r²SCAN run on intermetallic Zr4Ta4Ag3Au (I4mm) finished: volume = 19.2 Å³/atom
r²SCAN run on Au2K2RbCsSb2 (Pm), (001) biaxial strain, ε = -1% finished: volume = 37.2 Å³/atom
optB88-vdW run on ZrMoN (P4/nmm), at 12 GPa finished: volume = 13.0 Å³/atom
EAM (force field) run on intermetallic TiAg2Au (I4/mmm) finished: volume = 17.3 Å³/atom
PBEsol run on SrTa2O6 (strontium tantalum oxide) (C2/m) finished: volume = 14.6 Å³/atom; vs experimental value: SrTa2O6 (Pnma): volume 13.12 Å³/atom (diffraction)
rVV10 run on PtSnTiHfSe8 (P2/m) finished: volume = 24.5 Å³/atom
PBEsol run on ordered MgSe0.5Te0.5 (R3m) finished: volume = 29.6 Å³/atom
vdW-DF-cx run on GaInCuNaTe4 (I-4) finished: volume = 32.7 Å³/atom